[rMS-RPBEl] TiCrMnAl [F-43m] (remark: doubtful): density of states within about 0.2 eV of the Fermi level = 0.771 states/eV per atom, mean Fermi velocity = 2.385 10⁵ m/s, spin polarisation near the Fermi level = -84.40 %, largest spin moment on one atom = 2.334 μB
[r2SCAN+D3(BJ)-ATM] Cu2Ge [P4/nmm], neutral Cu monovacancy (12-fold site), supercell of 24 atoms, under copper-rich conditions: formation energy = 0.74 eV
[mBEEF] Nb2VMo [F-43m], neutral vanadium monovacancy, vs. pure elements, 32 atoms/cell (remark: doubtful: it includes the strain energy of another functional's geometry): formation energy = 3.10 eV
[PBEsol+D3] CdClI [P21/m], isolated sheet, layer count 1: calculated band gap = 2.83 eV
[r²SCAN] ZrTi4NbN6 [P3m1], neutral Zr on the Ti site (site 1 of 4), 48 atoms/cell (remark: doubtful: the cells may differ in a second way, such as a distortion that only some of them made, so their differences needn't come from the stated change): largest shift of a host atom = 0.140 Å
[r2SCAN+D3(BJ)] HfZrS2Se2 [Cm]: volume = 24.0 Å³ per atom
[GGA-PBEsol] Li3VO4 [P2/c]: volume = 8.3 Å³ per atom [expt.: Li3VO4 (Pmn21): volume 10.65 Å³/atom (diffraction)]
[HSE06] SrO2 (100) [Cmcm], thickness t = 7.7 Å: ionization potential = 5.08 eV
[r2SCAN+D3(BJ)] Nb3Mo9S6As2Se16 [P31m], close dopant pair: lattice constant a = 5.731 Å, lattice constant c = 25.33 Å, shortest distance between the two As atoms = 3.309 Å
[GGA-PBEsol] BaSrBiF2 [I4mm]: density of states within about 0.4 eV of the Fermi level = 0.178 states/eV per atom
[SCAN] SrRhAs [P63/mmc], neutral Sr self-interstitial, vs. pure elements, 24 atoms/cell (remark: doubtful: it includes the strain energy of another functional's geometry): formation energy = 3.06 eV
[r²SCAN] γ-Nb4N3, Cd replacing Nb (5-fold site), 1 of 20 replaced: density of states within about 0.4 eV of the Fermi level = 0.380 states/eV per atom